{"formula": "orthorhombic MoNbPtRu", "sg": "#40", "xc": "HSE06", "computed bandgap [eV]": 0.0}
{"formula": "tetragonal Al3P2Sb", "sg": "#119", "case": "under uniaxial strain of -1% in the [001] direction", "xc": "PET-MAD-S 1.6+D3(BJ) (machine-learned potential)", "mean atomic volume [Å³/atom]": 23}
{"formula": "orthorhombic Cl3InLi2", "sg": "#71", "xc": "LDA", "m_h* (harmonic average over directions) [m_e]": 0.741}
{"formula": "L21 AlNbRu2", "case": "+1.5% [111] uniaxial strain, lateral dimensions fixed", "xc": "HSE06", "E_strain [meV/atom]": 4.452, "uniaxial stress (+ tensile, − compressive) [GPa]": 6.483}
{"formula": "rhombohedral Ag4EuSb2", "sg": "#166", "xc": "PBEsol", "E_form [eV per atom]": -0.3}
{"formula": "tetragonal ordered InAs0.5P0.25Sb0.25", "sg": "#82", "case": "(001)-plane biaxial strain: +2%, cell clamped out of plane", "xc": "r²SCAN+D4", "E_strain [meV/atom]": 8.783, "mean in-plane stress σ_∥ (positive = tensile) [GPa]": 2.293}
{"formula": "orthorhombic tin monosulfide", "sg": "#62", "case": "under uniaxial strain of +2.4% in the [001] direction", "xc": "MS0", "computed bandgap [eV]": 1.1, "observed": "unstrained SnS (alpha-SnS, orthorhombic Pnma): band gap = 1.05 eV"}
{"formula": "orthorhombic Al4GeHfO10", "sg": "#38", "xc": "PBE0+SOC", "computed bandgap [eV]": 6.6}